First-principles data

Calculations on the (0 1 0) face of MnRu6Al5 in Cmmm with r2SCAN (remark: on (010), O next to Al, H to Ru) yield an energy barrier for H2O dissociation from the molecularly adsorbed state (r²SCAN) of 0.66 eV, an activation barrier E_a for dissociative adsorption of H2O(g) calculated with the r2SCAN functional of 0.15 eV and a r2SCAN transition-state energy for H2O dissociation of 0.155 eV.
Calculations on the (100) surface of Cu2CdGeTe2S2 in C2 with r2SCAN+rVV10 yield an ionization energy of 4.9 eV.
With G₀W₀@r2SCAN, we obtain for CaFe2O4-type SrIn2O4 a computed G0W0 band gap of 3.86 eV. Experiment gives SrIn2O4 (Pnma) a band gap of 3.67 eV (orthorhombic, powder, diffuse reflectance).
Calculations on the (100) surface of CeAu2In in Fm-3m with PBEsol yield a specific surface energy of 1.4 J m⁻².
With r2SCAN+U, we obtain for NaGdMgWO6 in P21 an atomic volume of 12 Å^3/atom.
Calculations on TiAs2O7 in C2/c with r2SCAN+rVV10 yield a K_0 of 92 GPa.
With G₀W₀@r2SCAN (with r2SCAN's spin-orbit coupling added), we obtain for VAsO4 in Pbcn a computed min. direct gap (G0W0, incl. SOC) of 4.59 eV and a computed difference between the direct and fundamental band gaps (G0W0+SOC) of 0.00 eV.
Calculations on RhBe16Sn7Ge8As32 in P2 with HSEsol yield a mass per unit volume of 5.21 g cm⁻³ and a decomposition energy ΔE_d (compound minus competing phases) of 53 meV atom⁻¹.
With r2SCAN, we obtain for PbTe2 in I4/mcm a mass per unit volume of 7.57 g cm⁻³, a decomposition energy ΔE_d (compound minus competing phases) of 60 meV atom⁻¹, a cohesive energy E_c of 2.73 eV per atom and a DOS at the Fermi level of 0.05 per eV per atom.
Calculations on Zn35MoO36 in P3m1 with r2SCAN yield an atomic volume of 12 Å^3/atom.
Calculations on ScZr4N in C2/c with r2SCAN yield an atomic volume of 20 Å^3/atom.
Calculations on the (1 0 0) face of Rh4Al13 in C2/m with r2SCAN yield a specific surface energy of 1.4 J m⁻².